Calculated properties

Rb2FCl in Pma2, #28 by DFT-PBE => enthalpy of formation -2.24 eV per atom
AgAuSSe in R3m, #160 by PET-OMat-S (machine-learned potential) => enthalpy of formation 0.10 eV per atom
LiSrAlIn2P4 in P-42m, #111 by PET-OMat-S (machine-learned potential) => enthalpy of formation -0.49 eV per atom
TiZnTe4 (titanium zinc telluride) in P2/m, #10 by PET-OMAD-S (machine-learned potential) => enthalpy of formation -0.34 eV per atom
stannic selenide (SnSe2) in Fd-3m, #227 by DFT-r2SCAN (remark: doubtful: it includes the strain energy of another functional's geometry) => enthalpy of formation -0.43 eV per atom; vs expt.: SnSe2 (P-3m1): formation enthalpy -124.7 kJ/mol (298 K)
Al4P3As in Amm2, #38 by DFT-r2SCAN (remark: doubtful: it includes the strain energy of another functional's geometry) => enthalpy of formation -0.71 eV per atom
In3Se2S in Cm, #8, atomically thin sheet, 1L by PBE+D3 (remark: doubtful: it includes the strain energy of another functional's geometry) => enthalpy of formation -0.49 eV per atom
Ta5As4 (tantalum arsenide) in I4/m, #87 by PET-OMAD-S (machine-learned potential) => enthalpy of formation -0.56 eV per atom
tetragonal tin monophosphide by DFT-PBE => enthalpy of formation -0.02 eV per atom
IrNiSi2 (iridium nickel silicide) in Pmm2, #25 by DFT-PBE (remark: doubtful: it includes the strain energy of another functional's geometry) => enthalpy of formation -0.51 eV per atom
Au2AgSn intermetallic in P-6m2, #187 by DFT-PBE (remark: doubtful: it includes the strain energy of another functional's geometry) => enthalpy of formation 0.01 eV per atom
Pb4TeSe3 in R3m, #160 by PET-MAD-S 1.6 (machine-learned potential) => enthalpy of formation -0.62 eV per atom
B2 ScAg by rev-vdW-DF2 (remark: doubtful: it includes the strain energy of another functional's geometry) => enthalpy of formation -0.30 eV per atom; vs expt.: formation enthalpy -52.5 kJ/mol, or -0.272 eV/atom
Zr3N4 in I-43d by DFT-PBE (remark: doubtful: it includes the strain energy of another functional's geometry) => enthalpy of formation -1.36 eV per atom
Ge2SSe in P21/m, #11 by PET-MAD-S 1.6 (machine-learned potential) (remark: doubtful: it includes the strain energy of another functional's geometry) => enthalpy of formation -0.21 eV per atom
Mg2ZnCl6 (magnesium zinc chloride) in C2/m, #12, atomically thin sheet, 1L by PET-OMat-S+D3(BJ) (machine-learned potential) => enthalpy of formation -1.83 eV per atom
ScBC in P63/mmc, #194 by DFT (LDA) (remark: doubtful: it includes the strain energy of another functional's geometry) => enthalpy of formation -0.76 eV per atom
WMoTe4 (tungsten molybdenum telluride) in C2/m, #12, atomically thin sheet, 1L by DFT-PBE (remark: doubtful: it includes the strain energy of another functional's geometry) => enthalpy of formation -0.08 eV per atom
RuIr intermetallic in P4/mmm, #123 by DFT (LDA) (remark: doubtful: it includes the strain energy of another functional's geometry) => enthalpy of formation 0.01 eV per atom
ditantalum carbide (Ta2C) in R-3m, #166 by r2SCAN+SOC (remark: doubtful: it includes the strain energy of another functional's geometry) => enthalpy of formation -0.58 eV per atom; vs expt.: Ta2C (P-3m1): formation enthalpy -51 kcal/mol, or -0.737 eV/atom (298 K)
Ga2AlSb2As in Cm by DFT-r2SCAN (remark: doubtful: it includes the strain energy of another functional's geometry) => enthalpy of formation -0.31 eV per atom
Li8SeS3O16 in P1, #1 by DFT-r2SCAN => enthalpy of formation -1.93 eV per atom
SnSiO4 in P21, #4 by SevenNet-0 (machine-learned potential) => enthalpy of formation -2.09 eV per atom
Ru2GaBi intermetallic in P21, #4 by DFT-PBEsol => enthalpy of formation 0.14 eV per atom
V2NbB3 in P-3m1 by MACE-MPA-0 (machine-learned potential) => enthalpy of formation -0.46 eV per atom
PbSnI4 (lead tin iodide) in R-3m, #166 by r2SCAN+rVV10 (remark: doubtful: it includes the strain energy of another functional's geometry) => enthalpy of formation -0.90 eV per atom
SiSn in P63/mmc by DFT-PBEsol => enthalpy of formation 0.33 eV per atom
NaLi3S6 in Cm by DFT-PBEsol => enthalpy of formation -0.73 eV per atom
TaNbW2Si8 (tantalum niobium tungsten silicide) in P-1, #2 by AM05 (remark: doubtful: it includes the strain energy of another functional's geometry) => enthalpy of formation -0.55 eV per atom
Bi2InSbTe6 in Cm, #8 by PET-OMat-S+D3(BJ) (machine-learned potential) => enthalpy of formation -0.20 eV per atom
GeSi3C3Sn in P3m1, #156 by PBE+D3 (remark: doubtful: it includes the strain energy of another functional's geometry) => enthalpy of formation 0.46 eV per atom
AgGaTe2 in I-42d by DFT (LDA) (remark: doubtful: it includes the strain energy of another functional's geometry) => enthalpy of formation -0.22 eV per atom; vs expt.: formation enthalpy -140.2 kJ/mol